Simulation summary

compound & space group & experiment & functional & result \\
\hline
Zr3Sn & P63/mmc & Zr3Sn (Pm-3n): volume 22.31 Å³/atom (diffraction) & r2SCAN & atomic volume 22 Å^3/atom \\
CdZnSeTe & R3m & - & HSE06 & formation energy -0.6 eV atom⁻¹ \\